Q: What does GGA-PBE give for IrZn (P63/mmc)?
A: The atomic volume is 17 Å3/atom.

Task: estimate the GGA-PBE result for VSiC2 (P3m1).
Answer: atomic volume 11 Å3/atom

Task: estimate the GGA-PBE result for Al3BAs4 (R3m).
Answer: atomic volume 21 Å3/atom

Q: What does MACE-MPA-0+D3(BJ) (machine-learned potential) give for GeSiO4 (F-43m)?
A: The atomic volume is 19 Å3/atom.

Task: estimate the r2SCAN meta-GGA result for Cd4Se3Te (P3m1).
Answer: atomic volume 30 Å3/atom

Task: estimate the GGA-PBE result for tantalum pentoxide (Ta2O5) (Pmm2) (+1% biaxial strain in the (001) plane).
Answer: atomic volume 13 Å3/atom
In the lab, unstrained Ta2O5 (Pmmm) shows a volume of 12.73 Å³/atom (diffraction).

Q: What does PET-OMat-S (machine-learned potential) give for HfTiNb2N4 (P2/m) (+1% uniaxial strain along [010])?
A: The atomic volume is 11 Å3/atom.

Q: What does r²SCAN+rVV10 give for ordered Si0.125Ge0.875 (Cm)?
A: The atomic volume is 22 Å3/atom.

Q: What does PET-MAD-S 1.6 (machine-learned potential) give for YGaAl2N4 (C2/m)?
A: The atomic volume is 10 Å3/atom.

Q: What does GFN1-xTB (tight binding) give for WSSe (R3m)?
A: The atomic volume is 18 Å3/atom.

Q: What does bond-order (force field) give for ordered Zn0.5Cd0.5Te (P-4m2) (at 4.5 GPa)?
A: The atomic volume is 28 Å3/atom.

Q: What does PBEsol+D3(BJ) give for RbN2 (I4/mmm)?
A: The atomic volume is 20 Å3/atom.

Task: estimate the GGA-PBEsol result for CuAlBi2P2 (C2).
Answer: atomic volume 22 Å3/atom

Task: estimate the GGA-PBEsol result for ordered CuGa1.5Al1.5 (P-4m2) (at 10 GPa).
Answer: atomic volume 14 Å3/atom

Task: estimate the r2SCAN meta-GGA result for In2GaAlS5O (Cm).
Answer: atomic volume 19 Å3/atom

Q: What does r²SCAN+rVV10+SOC give for MoSiC2 (P63mc)?
A: The atomic volume is 12 Å3/atom.